Calculated properties

formula  symmetry  system  expt.  method  remark  result
tetragonal ScU3Cu8Si8  I4mm, tetragonal  under biaxial strain of +4.5% in the (001) plane  -  DFT (LDA)  -  magnetization M 0.30 μB per atom
tetragonal SrMnSb2  P4/nmm, tetragonal  +1.5% (001) biaxial strain, out-of-plane dimension fixed  unstrained SrMnSb2 (orthorhombic Pnma): ordered moment = 3.8 μB (for Mn, neutron diffraction)  DFT (LDA)  -  largest atomic spin magnetic moment 3.594 μB
monoclinic Ti2NbVO8  P2/m, monoclinic  -  -  AM05  -  D(E) averaged from about 0.4 eV below to about 0.4 eV above EF 0.319 states/eV per atom; near-EF spin polarization 81.41 %; largest atomic spin magnetic moment 1.589 μB
trigonal V2Ni12Si7  P-3, trigonal  -  -  MACE-MPA-0 (machine-learned potential)  -  incompressibility 159 GPa
tetragonal AlIrLi2  I4/mmm, tetragonal  -  -  PET-OMat-S (machine-learned potential)  -  formation energy -0.35 eV/atom
hexagonal Ni7Ge  P-6m2, hexagonal  under biaxial strain of +2.4% in the (0001) plane  -  HISS  doubtful: the cell isn't fully relaxed  D(E) averaged from about 0.2 eV below to about 0.2 eV above EF 0.222 states/eV per atom; near-EF spin polarization -6.19 %; largest atomic spin magnetic moment 0.852 μB; strain energy -70.31 meV/atom; average in-plane stress (σxx + σyy)/2 (tensile > 0) 6.389 GPa
orthorhombic Ti2Ni7  Fmmm, orthorhombic  -  -  DFT (LDA)  -  D(E) averaged from about 0.2 eV below to about 0.2 eV above EF 0.977 states/eV per atom
tetragonal BaCrS2  P4/nmm, tetragonal  collinear uudd ordering  -  AM05  -  magnetization M 0.00 μB per atom